Simulation summary

crystal; symmetry; method; result; experiment
Al2SnS4; I422; r2SCAN; "density 3.15 g/cm³; energy above competing phases 58 meV/atom; cohesive energy 4.17 eV/atom"; -
Nb2BN; Cmcm; r²SCAN+rVV10; formation energy -1.11 eV/atom; -
CaGaF5; C2/c; HSE06+D3; "theoretical least direct gap 8.50 eV; density 3.50 g/cm³; energy above competing phases -4 meV/atom"; -
GaSi3P; Cc; r2SCAN; net magnetic moment 0.00 μB/atom; -
SrPb2Sn; P4/mmm; r2SCAN; volume 30.4 Å³/atom; -
CaCu4Zn2; I4/mmm; r²SCAN, for the best-conducting or the mean polarisation; energy of the lowest plasmon for the best-conducting or the mean polarisation 12.52 eV; -
RbMg2GaF6; R3m; r2SCAN; volume 13.1 Å³/atom; -
wurtz-stannite Cu2CdSiS4; -; r²SCAN+rVV10; formation energy -0.64 eV/atom; -
PtAuAl4; P4/mmm; r2SCAN; "least plasma energy over polarisations 7.61 eV; share of sunlight that a flat surface absorbs 21 %; plasmonic quality −ε1/ε2 at 633 nm 4.05; reflectance at 633 nm 88 %; transmittance of daylight through a film 10 nm thick 65 %"; -
MoZn9; P-3m1; r²SCAN, Reuss's bound at 300 K; Reuss bulk modulus at 300 K by r2SCAN 103.5 GPa; -
Ca2MgTl3; P-3m1; r²SCAN, from the optical spectrum; plasma energy of the free electrons 6.84 eV; -
Y2ScIr5Si2; P4/mbm; r2SCAN; "density 12.29 g/cm³; energy above competing phases 83 meV/atom; cohesive energy 6.76 eV/atom; states at Fermi level 0.25 per eV per atom"; -
Na3PSe3S; R3m; r²SCAN+rVV10; theoretical least direct gap 1.61 eV; -
Pb2(CO3)(SeO3); R3m; HSE06; theoretical least direct gap 4.53 eV; -
rock-salt SrTe; Fm-3m; HSE06; theoretical least direct gap 3.29 eV; smallest direct gap 3.6 eV (optical spectroscopy)
TiMoB4; P6/mmm; PBEsol; net magnetic moment 0.00 μB/atom; -